First-principles data

crystal  space group  system  method  result  expt.
BaCuInSe3  Cmcm  at 300 K  r2SCAN+rVV10  50% quantile of the κ_L-weighted phonon frequency distribution for a 100 nm grain size 48 1/cm; 90% quantile of the κ_L-weighted phonon frequency distribution for a 100 nm grain size 109 1/cm  -
rock-salt mercuric telluride  -  -  r2SCAN+rVV10  atomic volume 27.6 Å^3/atom  HgTe (F-43m): volume = 33.70 Å³/atom (diffraction)
orthorhombic thallium(I) formate (TlHCO2)  Pnna  n-type carriers  r2SCAN + spin-orbit coupling  maximum power factor per unit relaxation time (PF/τ) at 300 K 6.4 ×10¹⁰ W/(m K² s); maximum power factor per unit relaxation time (PF/τ) at 600 K 16 ×10¹⁰ W/(m K² s); maximum power factor per unit relaxation time (PF/τ) at 900 K 24 ×10¹⁰ W/(m K² s)  -
rhombohedral ZnGaAsS  R3m  -  HSE06 + spin-orbit coupling  thermoelectric power of the undoped crystal parallel to the a axis at 900 K -304 uV/K; Seebeck coefficient along c at zero doping and T = 900 K -1024 uV/K  -